Computed values

Compound, Space group, System, Theory, Remark, Result, measured
LaYO3, "P2/m, #10", "neutral vacant La site, supercell size: 30 atoms, reference: pure elements", r2SCAN, -, defect formation energy 11.91 eV, -
MnCuZn2, "P4/mmm, #123", -, PBE, -, frequency of the lowest Γ-point optical mode (negative values denote imaginary frequencies) 126.2 cm⁻¹, -
GaAl2PAs2, P3m1, "(11-20) surface, 5.9 Å film", LDA, -, "calculated direct gap E_g,dir 0.419 eV", -
Bi2Sb2STe5, "P1, #1", -, r2SCAN+rVV10, -, calculated largest gap near E_F 0.248 eV; calculated occupied-unoccupied gap 0.248 eV, -
zinc-blende AlAs, "F-43m, #216", -, GFN1-xTB (tight binding), -, volume per atom 21.7 A^3/atom, volume = 22.67 Å³/atom (diffraction)
NbCrN(100) surface, "P4/nmm, #129", d_slab = 4.5 Å, r2SCAN, doubtful, "near-Fermi-level density of states (DOS, window half-width ≈ 0.2 eV) 0.724 states/eV per atom", -
rutile VO2, P42/mnm, -, PBEsol, -, "near-Fermi-level density of states (DOS, window half-width ≈ 0.2 eV) 0.507 states/eV per atom; spin polarisation of the electronic states near the Fermi level 82.87 %; highest spin moment of any atom 1.015 μ_B", -
BiSbTe3, "P2/m, #10", "atomically thin sheet, 3 ML", LDA, -, CBM depth below vacuum 4.46 eV, -